AsF4 (space group P1), at 4.5 GPa
functional: LDA
computed E_g^dir: 4.431 eV

rock-salt SrO (space group Fm-3m), under uniaxial strain of -0.5% in the [110] direction
functional: DD-PBE0
computed E_g^dir: 5.668 eV
observed: SrO (Fm-3m): smallest direct gap 5.79 eV (at X, at an unstated temperature, by optical measurements, on a single crystal)

BaZnAsH (space group P3m1), on the lattice of BaZnPH
functional: PBEsol
computed E_g^dir: 1.496 eV

Ca2 O7 P2 (space group C2/m)
functional: r2SCAN+D3(BJ)
computed E_g^dir: 6.274 eV

half-Heusler HfPtGe, P = 15 GPa
functional: HSE06
computed E_g^dir: 2.869 eV

Ba1 O2 Zn1 (space group R-3m)
functional: DD-r2SCANH
computed E_g^dir: 5.860 eV

Al3 As4 In2 P1 (space group I-4m2), +1.2% [001]/[100] shear strain
functional: Hartree-Fock
computed E_g^dir: 7.378 eV

Ba2 O6 Se1 Sr1 (space group R-3), at the lattice parameters of Ba₂SrTeO₆
functional: r2SCANh
computed E_g^dir: 3.616 eV